macedonite (PbTiO3) (at 8 GPa) was studied in HSE06, where its calculated smallest direct gap equals 2.878 eV. CaMg2Sb2 (No. 164) was studied in GW (G₀W₀@PBEsol), where its calculated smallest direct gap equals 1.992 eV. Within LDA, BeZnSeTe (No. 160) (-2% biaxial strain in the (0001) plane) is found to have a volume of 21 Å³/atom. Within RPBE, hcp Y (P63/mmc) is found to have a volume of 34 Å³/atom. Experiment gives it a volume of 33.79 Å³/atom (diffraction).